compound, space group, case, functional, remark, result, experiment
Ba3Ag2Sb4, C2/m, -, r2SCAN+D3(BJ)+SOC, doubtful: it includes the strain energy of another functional's geometry, ΔH_f -0.8 eV per atom, -
Sn8Ge3C5, Pm, -, SG4, -, average DOS within approximately ±0.4 eV of the Fermi level 0.293 states/eV per atom, -
D022-type trinickel aluminide, -, -, HSE03, -, polycrystalline longitudinal sound velocity 6.081 km s⁻¹; polycrystalline transverse sound velocity 2.992 km s⁻¹; θ_D^el 449.3 K, "Ni3Al (Pm-3m): Debye temperature = 462 K (from elastic constants, from measured elastic constants)"
MnPd3Ni4, Immm, fixed MnPd3Cu4 cell, r2SCAN, -, net magnetic moment μ 1.0 Bohr magnetons per atom, -
Ag4Si2TeSe5, Cm, -, PET-MAD-S 1.6 (machine-learned potential), -, average volume per atom 26 Å³ per atom, -
RuCo2NiAl2, P3m1, -, r2SCAN, -, cell parameter a 4.061 angstrom; lattice parameter c 4.977 angstrom; crystallographic density D_x 7.745 g cm⁻³; ⟨d_NN⟩ 2.451 angstrom; shortest Al–neighbor distance in the first coordination shell 2.472 angstrom; longest Al bond length in the first coordination shell 2.845 angstrom, -
Au2AlGaO4, R-3m, -, PBEsol, -, computed electronic band gap 0.2 eV, -
carbon disulfide, Pbcn, P = 0.5 GPa, optB88-vdW, -, hole effective mass (harmonic mean over directions) 0.963 mₑ, -
Cr3Mn4, I4/mmm, -, r2SCAN+rVV10, doubtful: it includes the strain energy of another functional's geometry, ΔH_f 0.4 eV per atom, -
Zn7S5SeTe, R3m, -, OFR2, doubtful: it includes the strain energy of another functional's geometry, ΔH_f -0.5 eV per atom, -
Ba2SH2, I4/mmm, on the lattice of Ra2SH2, HSE06, -, computed electronic band gap 3.2 eV, -
MgZrPt4Ga2, Amm2, +2% (001) biaxial strain, r2SCAN, -, average DOS within approximately ±0.2 eV of the Fermi level 0.344 states/eV per atom; strain energy 8.171 meV/atom; ⟨σ_∥⟩ (tension positive) 3.996 GPa, -
Zn4Cd6SeSTe8, P1, +1% biaxial strain in the (001) plane, PBEsol, -, effective mass of electrons 0.07 mₑ, -
titanium dichloride, Fmm2, -0.5% (010) biaxial strain, DD-RSH-CAM, -, computed electronic band gap 1.2 eV, -
Ag3I2ClBr6, C2/m, -, PBEsol0, -, computed direct band gap 2.010 eV, -
TaFeGa5, P4/mmm, "-2.25% biaxial strain in the (001) plane, other dimensions held", r2SCAN, -, ⟨d_NN⟩ 2.480 angstrom; shortest Ta–neighbor distance in the first coordination shell 2.782 angstrom; longest Ta bond length in the first coordination shell 2.791 angstrom, -
Y6AsBi3Sb2, C2, -, TASK, -, average DOS within approximately ±0.4 eV of the Fermi level 0.074 states/eV per atom, -
Mg2FeH6, Fm-3m, -, GW (G0W0 from PBE), -, computed electronic band gap 3.0 eV, -
LaAu2Li2, I4/mmm, -, MACE-MPA-0 (machine-learned potential), -, ΔH_f -0.6 eV per atom, -
Pd3Fe, P63/mmc, -, PBEsol, -, net magnetic moment μ 1.0 Bohr magnetons per atom, Pd3Fe (Pm-3m): saturation moment per atom = 1.09 μB (experimental moment per formula unit)
Au2CuSn, P4/mmm, -, r2SCAN, -, average DOS within approximately ±0.2 eV of the Fermi level 0.295 states/eV per atom; ⟨v_F⟩ 10.94 10⁵ m/s, -
alpha-B2O3, P3121, started as P31, TPSS, doubtful: it includes the strain energy of another functional's geometry, relative energy vs. the P3121 polymorph -0.03 meV/atom, -
IrAgZnGa, F-43m, -, SCAN+rVV10, -, average volume per atom 14 Å³ per atom, -
PtAg, R-3m, at 5 GPa, PET-MAD-S 1.6 (machine-learned potential), -, average volume per atom 16 Å³ per atom, -